Task: estimate the r2SCAN meta-GGA result for Sc2TaNbO8 [C2, No. 5].
Answer: V/N 11.0 Å^3/atom

Task: estimate the DFT (PBEsol) result for rock-salt YAs [Fm-3m].
Answer: V/N 23.8 Å^3/atom
Experiment gives it a volume of 24.21 Å³/atom (diffraction).

Task: estimate the r2SCAN meta-GGA result for CoPtSi2 [Pmc21, No. 26].
Answer: V/N 13.2 Å^3/atom

Q: What does r2SCAN+rVV10 give for rhombohedral CrBr3?
A: The V/N is 26.5 Å^3/atom.
Measurements on it find a volume of 25.74 Å³/atom (diffraction).